Computed values

| compound | space group | case | method | result | experiment |
|---|---|---|---|---|---|
| intermetallic Hf2Ni | I4/mcm | - | hybrid DFT (HSE06) | atomic volume 18 Å^3/atom | volume 17.95 Å³/atom (diffraction) |
| Fe2CrCSn | P4/mmm | ε_[001] = -3%, uniaxial | DFT (r2SCAN) | unit-cell parameter a 3.924 Å; unit cell dimension c 3.939 Å; ρ 8.059 g/cm^3; average nearest-neighbor distance 2.126 Å; shortest bond length from Fe to its first coordination sphere 1.962 Å; longest Fe–neighbour distance in the first coordination sphere 1.962 Å | - |